Calculated properties

compound	symmetry	case	functional	remark	result	experimental value
Ti3WN4	Pm-3m	-	Meep, on r2SCAN	-	wire-grid polarizer extinction ratio at 193 nm 31.2 dB; transmittance of the wire-grid polariser at a wavelength of 193 nm 26 %	-
defect chalcopyrite ZnGa2Te4	I-4	-	HSE06 hybrid DFT	-	formation energy per atom -0.50 eV atom⁻¹	-
spinel CuZr2S4	-	-	r2SCAN meta-GGA	-	shear modulus μ 34 GPa; Young's modulus (Y) 91 GPa	-
Ag2Ta4O11	R-3c, no. 167	gap: own, wavelength: 589, thickness: 500	r2SCAN with independent particles and r2SCANh's gap, at long wavelengths	-	n(0) (IPA) 2.24; independent-particle birefringence Δn in the long-wavelength limit 0.085	-
Th2SI2	R-3m, no. 166	-	optB88-vdW	-	formation energy per atom -1.46 eV atom⁻¹	-
Ti2ZnN MAX phase	-	-	r2SCAN meta-GGA	-	spin polarization of the current (negative for minority spin) 0.00 %; minimum plasma frequency over all directions 2.65 eV; largest principal value of the plasma frequency tensor 4.02 eV; ρλ 15.0 10⁻¹⁶ Ω m²; product of bulk resistivity and mean free path along the most favourable axis 12.2 10⁻¹⁶ Ω m²; worst-axis ρλ product 27.3 10⁻¹⁶ Ω m²	-
AuGe2	Pnnm, no. 58	-	r2SCAN meta-GGA	-	formation energy per atom 0.08 eV atom⁻¹	-
Cu2HgGeSe3S	Cm, no. 8	-	Meep, on r2SCAN	-	wire-grid polarizer extinction ratio at 365 nm 17.2 dB; transmittance of the wire-grid polariser at a wavelength of 365 nm 72 %	-
BaIr2In5	Immm	(011) surface	r2SCAN meta-GGA	-	vacuum work function 2.84 eV	-
V2Mn3Al	P-3m1	(10-12) surface	r2SCAN meta-GGA	-	vacuum work function 4.55 eV	-
NdSb3Te6	R-3m, no. 166	(0001) facet	r2SCAN+rVV10	4f levels left out	ionization energy 5.46 eV	-
Y5In2O2	Imma, no. 74	(011) facet	r2SCAN meta-GGA	-	vacuum work function 3.28 eV	-
Sc8RuAg2	C2/m	-	r2SCAN meta-GGA	-	shear modulus μ 24 GPa; Young's modulus (Y) 66 GPa	-
NbMo3	Immm	-	r2SCAN meta-GGA	-	shear modulus μ 109 GPa; Young's modulus (Y) 285 GPa	-
AuCu3-type YbPd3	-	-	r2SCAN meta-GGA	-	cell volume per atom 16.9 Å^3/atom	volume 16.44 Å³/atom (diffraction)
Dy3GaO6	Cmc21	-	HSE06 hybrid DFT	4f levels left out	computed bandgap energy 5.34 eV	-
Sn2Te3	R-3m, no. 166	-	HSE06 hybrid DFT	-	cell volume per atom 32.1 Å^3/atom	-
MgZnTeSe	R3m	-	AMSET without the carriers' screening of phonons (r2SCAN's bands fitted to HSE06's, with spin-orbit coupling)	-	AMSET-calculated hole mobility μh at 600 K 29 cm2/V·s; AMSET power factor S²σ at optimal hole doping at 600 K 5.6 μW/(cm K²); thermoelectric power from AMSET for 10¹⁹ holes/cm³ at 600 K 318 μV/K; dimensionless figure of merit at 600 K, optimized over hole concentration, for an assumed phonon thermal conductivity 0.28; μh (AMSET, 600 K, second-best axis) 43 cm2/V·s; inverse hole lifetime due to polar phonons in the impurity-free crystal at 600 K 133.1 per ps	-
Zn4Al2O7	P63/mmc	-	r2SCAN meta-GGA	-	magnetic moment per atom 0.00 μB/atom	-
Sc2Co3Ga5	Ibam	-	r2SCAN meta-GGA	-	maximum local magnetic moment 0.87 μB; μ_0M_s 0.00 T; magnitude of the spin polarisation P at the Fermi energy 0.00 %; FM stabilisation energy against the most favourable competing order -5 meV per magnetic atom	-
Pd5Te2	C2/m	-	r2SCAN+rVV10	-	magnetic moment per atom 0.00 μB/atom	-
Zn4Se3S	P-43m, no. 215	temperature: 300, mass of: S, mass: 79.0	Boltzmann equation in the hybrid HSE06, with S's mass set to 79	-	relative coherence contribution to the lattice thermal conductivity at 300 K (BTE, HSE06, mass of one element modified) 2.00 %; 4ph share of the total scattering rate of heat-carrying phonons at 300 K (HSE06 phonon BTE, mass substitution on one element) 15.0 %; MFP above which phonons carry half of the heat at 300 K (HSE06 Boltzmann transport, mass of one element altered) 107.6 nm; κL along a at 300 K (HSE06 BTE, one element's mass changed) 16.44 W/mK; lattice thermal conductivity along the b axis at 300 K from the Boltzmann transport equation in HSE06 with the atomic mass of one element changed 16.44 W/mK; HSE06 phonon thermal conductivity in the c direction at 300 K from the Boltzmann transport equation with the mass of one atomic species changed 16.44 W/mK	-
orthorhombic strontium hafnate	Pnma, no. 62	-	r2SCAN+rVV10	-	cell volume per atom 13.5 Å^3/atom	-
LiSr2ReN4	P2_1/m, no. 11	-	r2SCAN+rVV10	-	volumetric mass density 6.00 g/cm3; energy relative to competing phases -163 meV atom⁻¹; E_coh per atom 5.15 eV atom⁻¹	-
CaLaFeTaO6	Pc, no. 7	-	r2SCAN+U	-	cell volume per atom 12.6 Å^3/atom	-
AgV3O8	P21/m	-	r2SCAN+D4	-	magnetic moment per atom 0.00 μB/atom	-
Mn3Fe	Pmmm	(010) surface	r2SCAN meta-GGA	-	surface energy 1.84 J/m²	-
Mg2WPt9	P4/mmm, no. 123	-	r2SCAN meta-GGA	-	K0 230 GPa	-
InAsTe3	P2_1/m, no. 11	-	rev-vdW-DF2	-	volumetric mass density 6.34 g/cm3; energy relative to competing phases 14 meV atom⁻¹; electronic DOS g(EF) 0.12 per eV per atom	-
GaSiO3	P-31m	-	Boltzmann equation in r2SCAN	-	off-diagonal fraction κOD/κL at 300 K (BTE, r2SCAN) 1.00 %; κL anisotropy (max/min) at 300 K from the r²SCAN phonon BTE 1.01; 300 K lattice thermal conductivity (LTC) in the lowest-κ direction from r2SCAN Boltzmann transport calculations 28.87 W/mK; mean fractional phonon linewidth at T = 300 K from r²SCAN Boltzmann transport calculations 1.10 %; BTE-calculated mean phonon thermal conductivity κph at 300 K using the r²SCAN functional 29.11 W/mK; average lattice thermal conductivity at 300 K for a grain size of 20 nm (r2SCAN) 5.6 W/mK	-
Ag2In2TeS3	C2, no. 5	-	r2SCAN meta-GGA	-	volumetric mass density 5.20 g/cm3; energy relative to competing phases 21 meV atom⁻¹; E_coh per atom 3.22 eV atom⁻¹	-
Y2CO	R-3m, no. 166	-	r2SCAN meta-GGA	-	cell volume per atom 15.3 Å^3/atom	-